Computed values

PBEsol run on FeNbSb (No. 216), neutral Cu interstitial (Cu_{i}), 24-atom cell finished: calculated largest gap near EF = 0.363 eV, calculated ε(lowest unoccupied) − ε(highest occupied) = 0.000 eV; vs lab value: undoped FeNbSb (F-43m): band gap = 0.51 eV (at an unstated temperature, from high-temperature transport measurements)